First-principles data

* Sc$_3$Pd$_2$Ag [P4/mmm, tetragonal]: r2SCAN incompressibility 108 GPa
* Na$_2$MgCl$_2$Br$_2$ [Cmmm, orthorhombic]: SevenNet-0+D3(BJ) (machine-learned potential) incompressibility 21 GPa
* BaMgAg$_2$Nb$_2$O$_8$ [P-3, trigonal]: SevenNet-0 (machine-learned potential) incompressibility 72 GPa
* Ba$_2$CoLiN [P4/mmm, tetragonal]: r2SCAN incompressibility 48 GPa
* Pt [Fm-3m, cubic]: EAM (force field) incompressibility 281 GPa [observed: bulk modulus = 278 GPa (compressibility)]
* He [Fm-3m, cubic], at 4 GPa: rVV10 incompressibility 18 GPa
* ordered Fe$_3$Ga$_{0.5}$In$_{0.5}$ [P4/mmm, tetragonal]: HSE06 (remark: doubtful: it relaxed to a cell whose proportions differ from the given one's by over 8%) incompressibility 119 GPa
* ZrTiVN$_3$ [P-3m1, trigonal], P-3m1 order with 33% unlike pairs: SevenNet-0 (machine-learned potential) incompressibility 238 GPa
* Ti$_2$RuNiSb$_2$ [I-42d, tetragonal]: MACE-MPA-0 (machine-learned potential) incompressibility 153 GPa
* Rh$_2$Ni$_3$ [Immm, orthorhombic]: PET-OMat-S (machine-learned potential) incompressibility 196 GPa
* CoF$_3$ [Pm-3m, cubic]: PBEsol incompressibility 88 GPa
* CuInTe2 [Pm]: rev-vdW-DF2 (remark: doubtful: the cell is unstable against strain in DFT) incompressibility 23 GPa [observed: CuInTe2 (I-42d): bulk modulus = 36 GPa]
* Ba$_2$Y$_2$O$_5$ [P4/mmm, tetragonal]: SevenNet-0 (machine-learned potential) incompressibility 94 GPa
* Y$_4$CSn$_2$ [I4/mmm, tetragonal]: SevenNet-l3i5 (machine-learned potential) incompressibility 65 GPa
* La$_3$Ta$_2$N$_5$O$_2$ [I4/mmm, tetragonal]: MACE-MPA-0 (machine-learned potential) incompressibility 182 GPa
* HfZr$_2$SiO$_8$ [Immm, orthorhombic]: SevenNet-0+D3(BJ) (machine-learned potential) incompressibility 205 GPa
* Ta2VFe3 [R-3m]: PBEsol incompressibility 239 GPa
* AlPO2Se2 [P1]: PBEsol incompressibility 24 GPa
* Pt$_3$Ag$_5$ [Cmmm, orthorhombic]: SevenNet-l3i5 (machine-learned potential) incompressibility 133 GPa
* HgMg$_2$Zn$_2$STe$_4$ [P1, triclinic]: SevenNet-0 (machine-learned potential) incompressibility 40 GPa
* MnFe$_4$Co$_2$Ni [I4/mmm, tetragonal]: MACE-MPA-0 (machine-learned potential) incompressibility 168 GPa
* C44H34N2Se6 [P-1]: rVV10 incompressibility 13 GPa
* Ba2RuCdN [P4/mmm]: SevenNet-0 (machine-learned potential) incompressibility 48 GPa
* Rb$_2$TeCl$_4$I$_2$ [I4/m, tetragonal]: r2SCAN incompressibility 10 GPa